DFT results

According to r²SCAN, FeNiBe3 in Cmcm has a V/N of 8.8 Å³/atom.
At the an optimally tuned hybrid (PBE-based) level, SrZnAsF in P4/nmm shows a short-range HFX fraction αSR (tuned) of 25.7 % and a position variance ⟨r²⟩ − ⟨r⟩² of the tuning Wannier function of 2.98 Å².
According to r²SCAN, Cs2ZnSnSe4 in I-42m, tetragonal has a ρ_calc of 4.86 g cm⁻³ and a cohesion energy of 3.03 eV/atom.
According to r²SCAN, YAlGe in P63/mmc has a ρ_calc of 5.02 g cm⁻³, a signed distance to the hull of all other phases (positive above) of 79 meV/atom, a cohesion energy of 4.51 eV/atom and a N(EF) of 0.23 per eV per atom.
At the HSE06+D3 level, Bi2Te3 in R3m shows a net magnetic moment μ of 0.00 μB per atom.
At the HSE level, CaCd2As2 in P-3m1 shows a calculated smallest direct gap of 0.95 eV and a ρ_calc of 5.66 g cm⁻³. Experiment gives it a density of 5.74 g/cm³ (CaAl2Si2 type, X-ray density, X-ray diffraction).
At the r²SCAN level, LiMgCd2 in I4/mmm, tetragonal shows an E_form of -0.18 eV/atom.
At the r²SCAN level, Li2PtH2 in Immm, orthorhombic shows a ρ_calc of 7.10 g cm⁻³, a signed distance to the hull of all other phases (positive above) of -28 meV/atom, a cohesion energy of 3.25 eV/atom and a N(EF) of 0.07 per eV per atom.
At the r²SCAN, for the best-conducting or the mean polarisation level, Zr2SeS2 in Cc (remark: above a zero of ε1 at 2.01 eV that is too damped to count) shows an energy of the lowest-lying plasmon mode for the most conducting or the mean polarization of 20.08 eV.
At the r²SCAN+rVV10 level, GeTe in P63mc, hexagonal shows a ρ_calc of 5.93 g cm⁻³ and a cohesion energy of 3.30 eV/atom. Experimentally, GeTe (R3m) has a density of 6.14 g/cm³ and a cohesive energy of 589 kJ/mol (heats of formation).
According to r²SCAN, ReAlSi in Pnma, orthorhombic has a reflectivity at 58.4 nm (TDDFT) of 38.4 %, a reflectivity at 30.4 nm (TDDFT) of 0.33 %, a TDDFT absorption depth at 58.4 nm of 14.2 nm and a TDDFT absorption depth at 30.4 nm of 61.7 nm.
According to GGA-PBEsol, KNb2O5 in I41/amd, tetragonal (wavelength: 633, thickness: 10) has an a* (+ red, − green) of 29, a CIELAB b* of -11, a CIELAB chroma of 31, a solar absorptance αs (flat surface) of 60 %, a T_vis (daylight, 10 nm thick film) of 95 % and a width of the spectral range with hyperbolic behavior of 0.39 eV.
At the linear response in PBEsol level, CdI2-type RhTe2 shows an electron-phonon coupling parameter λel-ph of 0.70.
At the r²SCAN level, LaAlO3 in Imma (temperature: 300) shows a r2SCAN Boltzmann-transport lattice thermal conductivity κl along the best-conducting direction at 300 K of 11.24 W/m·K, a 300 K lattice thermal conductivity (LTC) in the lowest-κ direction from r2SCAN Boltzmann transport calculations of 9.61 W/m·K, a max-to-min anisotropy ratio of the phonon thermal conductivity at 300 K from r²SCAN BTE calculations of 1.17, a κL (avg., isotopically pure, 300 K, r2SCAN-BTE) of 10.66 W/m·K, a ⟨Γ/ω⟩ (phonon BTE, r2SCAN, 300 K) of 2.1 % and a wave-like tunneling fraction of the lattice thermal conductivity at 300 K from the Boltzmann transport equation with r2SCAN of 7 %.
According to r²SCAN+rVV10, Cd(NO3)Br in P21, monoclinic has a net magnetic moment μ of 0.00 μB per atom.
At the r²SCAN+rVV10 level, Tl2Se3(PF6)2 in P1, triclinic shows an E_form of -2.27 eV/atom.
At the r²SCAN+rVV10 level, SrRhIO6 in P312 (remark: without LO-TO splitting) shows a maximum zone-center phonon frequency (no LO-TO splitting) of 677 cm⁻¹.
According to r²SCAN, Rb2TlI3 in P-3m1, trigonal has a ρ_calc of 5.04 g cm⁻³, a signed distance to the hull of all other phases (positive above) of 28 meV/atom and a cohesion energy of 2.60 eV/atom.
At the r²SCAN level, Er3NiSi3 in C2/m shows a V/N of 18.9 Å³/atom.
At the r²SCAN level, Li2ScRhSi2 in P-1, triclinic shows a ρ_calc of 4.08 g cm⁻³, a signed distance to the hull of all other phases (positive above) of 128 meV/atom, a cohesion energy of 4.26 eV/atom and a N(EF) of 0.40 per eV per atom.
According to r²SCAN, Os2Ir7C in P-6m2, hexagonal has a reflectivity at 58.4 nm (TDDFT) of 31.8 %, a reflectivity at 30.4 nm (TDDFT) of 2.59 %, a TDDFT absorption depth at 58.4 nm of 3.6 nm and a TDDFT absorption depth at 30.4 nm of 14.4 nm.
At the r²SCAN level, ZrO2 in Pca21, orthorhombic shows a V/N of 11.4 Å³/atom. Experimentally, it has a volume of 11.28 Å³/atom (diffraction).
According to r²SCAN, MgSc2O4 in R3m, rhombohedral has a ρ_calc of 3.57 g cm⁻³, a signed distance to the hull of all other phases (positive above) of 63 meV/atom and a cohesion energy of 6.56 eV/atom.
At the r²SCAN+rVV10 level, ScOI in Pmmn, orthorhombic shows a ρ_calc of 4.53 g cm⁻³, a signed distance to the hull of all other phases (positive above) of 26 meV/atom and a cohesion energy of 5.65 eV/atom.
At the GGA-PBE level, AcAuHg in P-6m2, hexagonal shows an E_form of -0.68 eV/atom.
According to r²SCAN, SbPSe3 in P3, trigonal (gap: HSE06, wavelength: 589, thickness: 50) has a calculated EP at the smallest direct gap of 0.22 eV.
According to DD-r²SCANH with spin-orbit coupling, Pb2InNbO6 in Imm2 has a difference between the lowest direct and fundamental band gaps (E_dir − Eg) in DD-r2SCANH of 0.25 eV.
At the r²SCAN level, full-Heusler LuNi2Sn shows a net magnetic moment μ of 0.00 μB per atom.
According to r²SCAN+rVV10, Tl3LaCu2S4 in C2/m, monoclinic has a ρ_calc of 6.81 g cm⁻³, a signed distance to the hull of all other phases (positive above) of 54 meV/atom and a cohesion energy of 4.05 eV/atom.
At the r²SCAN level, Sc2CSb in P63/mmc shows a V/N of 18.0 Å³/atom.
At the r²SCAN level, monoclinic BaBiO3 in C2/m, monoclinic shows a V/N of 16.6 Å³/atom. Experiment gives it a volume of 16.42 Å³/atom (diffraction).
According to PET-OMAD, anharmonic (SCPH) (on a structure that the potential relaxed and DFT didn't), RbGeI3 in R-3c (temperature: 300) has a lowest static mode wavenumber in the superlattice at 300 K from SCPH using a machine-learned force field of -12 cm⁻¹, a static-limit frequency of the lowest-lying mode that doubles the unit cell, from SCPH at 300 K with a machine-learned force field of -6 cm⁻¹, a static SCPH frequency of the lowest zone-center optical mode (when polar) at 300 K using an MLIP of -12 cm⁻¹ and an anharmonicity measure σ^A at 300 K (SCPH, MLIP) of 0.63.